Boltzmann equation in PET-OMat, on a structure that the potential relaxed and DFT didn't predicts that CrTaO4 [C2/m] (temperature: 300) has a share of the lattice thermal conductivity that is tunnelling between modes at 300 K by the Boltzmann equation in a learned potential of 1.00 %, a share of the heat-carrying phonons' scattering that is by four-phonon collisions at 300 K by the Boltzmann equation in a learned potential of 3.0 %, a free path beyond which half of the heat is carried at 300 K by the Boltzmann equation in a learned potential of 94.3 nm, a lattice thermal conductivity along a at 300 K by the Boltzmann equation in a learned potential of 15.82 W/(m K), a lattice thermal conductivity along b at 300 K by the Boltzmann equation in a learned potential of 28.22 W/(m K) and a lattice thermal conductivity along c at 300 K by the Boltzmann equation in a learned potential of 16.21 W/(m K).
Boltzmann equation in PET-MAD, on a structure that the potential relaxed and DFT didn't predicts that RbNaMgBr3Cl [Pmc21] (temperature: 300) has a share of the lattice thermal conductivity that is tunnelling between modes at 300 K by the Boltzmann equation in a learned potential of 33.00 %, a share of the heat-carrying phonons' scattering that is by four-phonon collisions at 300 K by the Boltzmann equation in a learned potential of 8.7 %, a free path beyond which half of the heat is carried at 300 K by the Boltzmann equation in a learned potential of 6.2 nm, a lattice thermal conductivity along a at 300 K by the Boltzmann equation in a learned potential of 1.08 W/(m K), a lattice thermal conductivity along b at 300 K by the Boltzmann equation in a learned potential of 0.47 W/(m K) and a lattice thermal conductivity along c at 300 K by the Boltzmann equation in a learned potential of 0.46 W/(m K).
Experimentally, Al0.5Ga0.5As (alloy, F-43m) has a thermal conductivity of 11 W/(m K) (alloy). Boltzmann equation in PET-MAD, on a structure that the potential relaxed and DFT didn't predicts that CuAu-I GaAlAs₂ (temperature: 300) has a share of the lattice thermal conductivity that is tunnelling between modes at 300 K by the Boltzmann equation in a learned potential of 0.07 %, a share of the heat-carrying phonons' scattering that is by four-phonon collisions at 300 K by the Boltzmann equation in a learned potential of 11.7 %, a free path beyond which half of the heat is carried at 300 K by the Boltzmann equation in a learned potential of 217.1 nm, a lattice thermal conductivity along a at 300 K by the Boltzmann equation in a learned potential of 41.26 W/(m K), a lattice thermal conductivity along b at 300 K by the Boltzmann equation in a learned potential of 41.26 W/(m K) and a lattice thermal conductivity along c at 300 K by the Boltzmann equation in a learned potential of 36.99 W/(m K).
Boltzmann equation in PET-MAD, on a structure that the potential relaxed and DFT didn't gives AlAsO₄ (aluminum arsenate) [#109] (temperature: 300) a share of the lattice thermal conductivity that is tunnelling between modes at 300 K by the Boltzmann equation in a learned potential of 2.11 %, a share of the heat-carrying phonons' scattering that is by four-phonon collisions at 300 K by the Boltzmann equation in a learned potential of 2.2 %, a free path beyond which half of the heat is carried at 300 K by the Boltzmann equation in a learned potential of 67.6 nm, a lattice thermal conductivity along a at 300 K by the Boltzmann equation in a learned potential of 24.49 W/(m K), a lattice thermal conductivity along b at 300 K by the Boltzmann equation in a learned potential of 24.49 W/(m K) and a lattice thermal conductivity along c at 300 K by the Boltzmann equation in a learned potential of 31.33 W/(m K).
Boltzmann equation in PET-MAD, on a structure that the potential relaxed and DFT didn't gives La₂W₃O₁₂ (lanthanum(III) tungstate) [#15] (temperature: 300) a share of the lattice thermal conductivity that is tunnelling between modes at 300 K by the Boltzmann equation in a learned potential of 30.73 %, a share of the heat-carrying phonons' scattering that is by four-phonon collisions at 300 K by the Boltzmann equation in a learned potential of 9.2 %, a free path beyond which half of the heat is carried at 300 K by the Boltzmann equation in a learned potential of 8.4 nm, a lattice thermal conductivity along a at 300 K by the Boltzmann equation in a learned potential of 1.29 W/(m K), a lattice thermal conductivity along b at 300 K by the Boltzmann equation in a learned potential of 1.19 W/(m K) and a lattice thermal conductivity along c at 300 K by the Boltzmann equation in a learned potential of 1.11 W/(m K).
Boltzmann equation in PET-MAD, on a structure that the potential relaxed and DFT didn't predicts that Mg4 O24 V6 Zn5 [#82] (temperature: 300) has a share of the lattice thermal conductivity that is tunnelling between modes at 300 K by the Boltzmann equation in a learned potential of 61.20 %, a share of the heat-carrying phonons' scattering that is by four-phonon collisions at 300 K by the Boltzmann equation in a learned potential of 7.6 %, a free path beyond which half of the heat is carried at 300 K by the Boltzmann equation in a learned potential of 4.1 nm, a lattice thermal conductivity along a at 300 K by the Boltzmann equation in a learned potential of 1.45 W/(m K), a lattice thermal conductivity along b at 300 K by the Boltzmann equation in a learned potential of 1.45 W/(m K) and a lattice thermal conductivity along c at 300 K by the Boltzmann equation in a learned potential of 0.93 W/(m K).
Boltzmann equation in PET-MAD, on a structure that the potential relaxed and DFT didn't gives LiMgAlF6 [P312] (temperature: 300) a share of the lattice thermal conductivity that is tunnelling between modes at 300 K by the Boltzmann equation in a learned potential of 10.00 %, a share of the heat-carrying phonons' scattering that is by four-phonon collisions at 300 K by the Boltzmann equation in a learned potential of 7.0 %, a free path beyond which half of the heat is carried at 300 K by the Boltzmann equation in a learned potential of 11.6 nm, a lattice thermal conductivity along a at 300 K by the Boltzmann equation in a learned potential of 6.38 W/(m K), a lattice thermal conductivity along b at 300 K by the Boltzmann equation in a learned potential of 6.38 W/(m K) and a lattice thermal conductivity along c at 300 K by the Boltzmann equation in a learned potential of 9.23 W/(m K).
Boltzmann equation in PET-MAD, on a structure that the potential relaxed and DFT didn't gives CsCu3O2 [P-3m1] (temperature: 300) a share of the lattice thermal conductivity that is tunnelling between modes at 300 K by the Boltzmann equation in a learned potential of 11.00 %, a share of the heat-carrying phonons' scattering that is by four-phonon collisions at 300 K by the Boltzmann equation in a learned potential of 18.6 %, a free path beyond which half of the heat is carried at 300 K by the Boltzmann equation in a learned potential of 3.2 nm, a lattice thermal conductivity along a at 300 K by the Boltzmann equation in a learned potential of 1.49 W/(m K), a lattice thermal conductivity along b at 300 K by the Boltzmann equation in a learned potential of 1.49 W/(m K) and a lattice thermal conductivity along c at 300 K by the Boltzmann equation in a learned potential of 0.58 W/(m K).
Boltzmann equation in PET-OMat, on a structure that the potential relaxed and DFT didn't gives Ba2NiMoO6 [Fm-3m] (temperature: 300) a share of the lattice thermal conductivity that is tunnelling between modes at 300 K by the Boltzmann equation in a learned potential of 5.12 %, a share of the heat-carrying phonons' scattering that is by four-phonon collisions at 300 K by the Boltzmann equation in a learned potential of 8.8 %, a free path beyond which half of the heat is carried at 300 K by the Boltzmann equation in a learned potential of 25.8 nm, a lattice thermal conductivity along a at 300 K by the Boltzmann equation in a learned potential of 5.60 W/(m K), a lattice thermal conductivity along b at 300 K by the Boltzmann equation in a learned potential of 5.60 W/(m K) and a lattice thermal conductivity along c at 300 K by the Boltzmann equation in a learned potential of 5.60 W/(m K).
Boltzmann equation in PET-OMat, on a structure that the potential relaxed and DFT didn't gives Cl1 H2 Ni2 O3 [#62] (temperature: 300) a share of the lattice thermal conductivity that is tunnelling between modes at 300 K by the Boltzmann equation in a learned potential of 10.23 %, a share of the heat-carrying phonons' scattering that is by four-phonon collisions at 300 K by the Boltzmann equation in a learned potential of 9.5 %, a free path beyond which half of the heat is carried at 300 K by the Boltzmann equation in a learned potential of 20.4 nm, a lattice thermal conductivity along a at 300 K by the Boltzmann equation in a learned potential of 4.27 W/(m K), a lattice thermal conductivity along b at 300 K by the Boltzmann equation in a learned potential of 3.59 W/(m K) and a lattice thermal conductivity along c at 300 K by the Boltzmann equation in a learned potential of 3.30 W/(m K).
Boltzmann equation in PET-MAD, on a structure that the potential relaxed and DFT didn't predicts that CuPdSe2Cl [Pnma] (temperature: 300) has a share of the lattice thermal conductivity that is tunnelling between modes at 300 K by the Boltzmann equation in a learned potential of 4.43 %, a share of the heat-carrying phonons' scattering that is by four-phonon collisions at 300 K by the Boltzmann equation in a learned potential of 9.1 %, a free path beyond which half of the heat is carried at 300 K by the Boltzmann equation in a learned potential of 49.5 nm, a lattice thermal conductivity along a at 300 K by the Boltzmann equation in a learned potential of 4.71 W/(m K), a lattice thermal conductivity along b at 300 K by the Boltzmann equation in a learned potential of 2.24 W/(m K) and a lattice thermal conductivity along c at 300 K by the Boltzmann equation in a learned potential of 4.55 W/(m K).
In experiments on Mg3Sb2 (P-3m1), the thermal conductivity is 1.55 W/(m K) (single crystal, in the basal plane, steady state below 300 K) and the thermal conductivity is 1.4 W/(m K) (300 K, lattice part, undoped p-type, approximate). Boltzmann equation in PET-MAD, on a structure that the potential relaxed and DFT didn't predicts that Mg3Sb2 [P42/nmc] (temperature: 300) has a share of the lattice thermal conductivity that is tunnelling between modes at 300 K by the Boltzmann equation in a learned potential of 2.85 %, a share of the heat-carrying phonons' scattering that is by four-phonon collisions at 300 K by the Boltzmann equation in a learned potential of 10.4 %, a free path beyond which half of the heat is carried at 300 K by the Boltzmann equation in a learned potential of 59.0 nm, a lattice thermal conductivity along a at 300 K by the Boltzmann equation in a learned potential of 5.27 W/(m K), a lattice thermal conductivity along b at 300 K by the Boltzmann equation in a learned potential of 5.27 W/(m K) and a lattice thermal conductivity along c at 300 K by the Boltzmann equation in a learned potential of 2.99 W/(m K).